Computed values

Mg2NF (I4_1/amd)
functional: r²SCAN
volume: 10.9 Å³/atom
experiment: volume 11.00 Å³/atom (diffraction)

Mn2RuAuSb2 (P-4m2)
functional: r²SCAN
volume: 20.2 Å³/atom

C4H11NO2Se (Pmn2_1)
functional: rVV10
volume: 8.9 Å³/atom

MoIrAu (P2_1/m)
functional: HSE06
volume: 15.3 Å³/atom

C2H8ClNOGe (P-1), under 3 GPa
functional: rVV10
volume: 9.1 Å³/atom

C9H6FeO8 (P-1), at 1 GPa
functional: r2SCAN+rVV10
volume: 10.5 Å³/atom
experiment: C9H6FeO8 (P-1) at ambient pressure: volume 11.81 Å³/atom (100 K, diffraction)

C22H18Cl2N2Pd (P-1), under 4 GPa
functional: r2SCAN+D3(BJ)
volume: 8.5 Å³/atom
experiment: C22H18Cl2N2Pd (P-1) at ambient pressure: volume 11.11 Å³/atom (200 K, diffraction)

TaWSSe3 (P-3m1), under 6 GPa
functional: r2SCAN+D3(BJ)-ATM+SOC
volume: 18.9 Å³/atom

Mg2Hg4SSe5 (P3m1), (0001) in-plane biaxial strain of -1%
functional: SevenNet-l3i5 (machine-learned potential)
volume: 28.6 Å³/atom

Ag2ZnGeSSe3 (Cm)
functional: PET-OMAD-S+D3(BJ) (machine-learned potential)
volume: 22.5 Å³/atom

Hf3PdNi2 (P4/mmm)
functional: vdW-DF3-opt1
volume: 16.2 Å³/atom

Ir3PtCu (R3m), under 2.5 GPa
functional: r²SCAN
volume: 13.9 Å³/atom